| crystal | symmetry | case | theory | remark | result | observed |
|---|---|---|---|---|---|---|
| rhombohedral LaYLuAlO6 | R3, #146 | 1 + 1 superlattice | PBEsol | - | formation energy from the elements -3.35 eV atom⁻¹ | - |
| hexagonal ordered Mo0.5W0.5B2 | P-6m2, #187 | 2 + 2 superlattice | PET-MAD-S 1.6 (machine-learned potential) | - | formation energy from the elements -0.41 eV atom⁻¹ | - |
| BiSbSeTe2 | - | two-dimensional structure, two layers, turned 180°, Te over Sb | PBE+D3(BJ) | doubtful | conduction band minimum below the vacuum level 4.41 eV | - |
| triclinic CoCuAs2P2 | P1, #1 | 4 + 4 superlattice | PBEsol | doubtful: it includes the strain energy of another functional's geometry | formation energy from the elements -0.16 eV atom⁻¹ | - |
| orthorhombic ordered PdSn0.5Ge0.5 | Pmn21, #31 | - | LAK | doubtful: it includes the strain energy of another functional's geometry | formation energy from the elements -0.30 eV atom⁻¹ | - |
| InGaSeTe | - | two-dimensional structure, two layers, parallel, Se over Ga | HSE06@PBE | - | theoretical direct band gap 1.718 eV | - |
| BiSbSTe2 | - | two-dimensional structure, two layers, parallel, Te over Te | r²SCAN+D3(BJ) | doubtful | ionization energy 6.21 eV | - |
| tetragonal Al2MnNi | P4/mmm, #123 | - | LDA | doubtful: it includes the strain energy of another functional's geometry | formation energy from the elements -0.44 eV atom⁻¹ | - |
| tetragonal Pb2Sn2TeSSe2 | P4/mmm, #123 | 1 + 1 superlattice | rev-vdW-DF2 | - | bulk modulus K 46 GPa | - |
| trigonal WMoSeSTe2 | P3m1, #156 | 1 + 1 superlattice | rev-vdW-DF2 | - | ρ 8.129 g/cm3; ⟨d_NN⟩ 2.573 Å; lattice parameter a 3.383 Å; c-axis length 13.32 Å; average distance from Se to its 3 nearest neighbors 2.552 Å; average distance from S to its 3 nearest neighbors 2.442 Å | - |
| FePt2Ni | P4/mmm | - | r2SCAN | - | theoretical VBM–CBM gap 0.00 eV | - |
| rhombohedral In2B2N2SbAs | R3m, #160 | 1 + 1 superlattice | PBE+D3(BJ) | - | theoretical VBM–CBM gap 0.00 eV | - |
| Au2Bi2PNCl2 | R3m | 2 + 2 superlattice | rVV10 | - | ρ 7.654 g/cm3; ⟨d_NN⟩ 2.505 Å; lattice parameter a 4.058 Å; c-axis length 84.68 Å; average distance from P to its 4 nearest neighbors 2.544 Å; average distance from N to its 4 nearest neighbors 2.299 Å | - |
| trigonal CdNiS2 | P3m1, #156 | - | r2SCAN | - | net magnetization 0.43 μB/atom | - |
| RbKCl2 | P4/mmm | 2 + 2 superlattice | PET-OMAD-S (machine-learned potential) | - | G_VRH 10.71 GPa; Hill-averaged Young's modulus 27.36 GPa; Voigt-Reuss-Hill Poisson ratio ν_VRH 0.277; longitudinal acoustic velocity (polycrystalline average) 3.446 km/s; polycrystalline shear wave velocity 1.914 km/s; Debye temperature from elastic constants 209.6 K | K0.5Rb0.5Cl (alloy, rock salt, Fm-3m): shear modulus 8.34 GPa (300 K, Hill average from single-crystal constants, resonance), Poisson's ratio 0.288 (300 K, Hill average from single-crystal constants, resonance), longitudinal speed of sound 3.393 km/s (300 K, Hill average from single-crystal constants, resonance), transverse speed of sound 1.851 km/s (300 K, Hill average from single-crystal constants, resonance), Debye temperature 191 K (300 K, from elastic constants, Hill average from single-crystal constants, resonance) |
| Sb2SeTe2 | - | sheet, two layers, parallel, Se over Sb | LDA | doubtful | ionization energy 4.72 eV | - |
| CoZnOTe | P3m1 | - | PBEsol | - | cell volume per atom 17.1 A^3/atom | - |
| cubic Ag | Fm-3m, #225 | - | r²SCAN+rVV10 | - | cell volume per atom 17.0 A^3/atom | volume 17.06 Å³/atom (diffraction) |
| orthorhombic FeB | Pnma, #62 | - | PBEsol | - | density of electronic states g(E) within roughly 0.4 eV on either side of the Fermi level 0.781 states/eV per atom; spin polarization near the Fermi level -65.50 %; max. atomic spin moment m_s 1.131 μ_B | ordered moment 1.1 μB (for Fe, 4 K, magnetisation) |
| WSSe | - | two-dimensional structure, two layers, turned 180°, S over a hollow | SevenNet-0+D3(BJ) (machine-learned potential) | - | bilayer E_bind per unit area 0.554 J/m^2 | - |
| cubic AlAs | - | - | GW (G0W0@PBE) | - | theoretical VBM–CBM gap 2.09 eV | band gap 2.1 eV (zinc blende, photoresponse of surface barrier contact) |
| SnSSe | - | sheet, two layers, turned 180°, Se over Se | PBE0@PBE | doubtful | conduction band minimum below the vacuum level 5.06 eV | - |
| orthorhombic NbVO4 | Pmn21, #31 | 2 + 2 superlattice | LDA | - | net magnetization 0.29 μB/atom | - |
| HfZrTi2N2 | Pm | 1 + 1 superlattice | vdW-DF-cx | - | cell volume per atom 13.9 A^3/atom | - |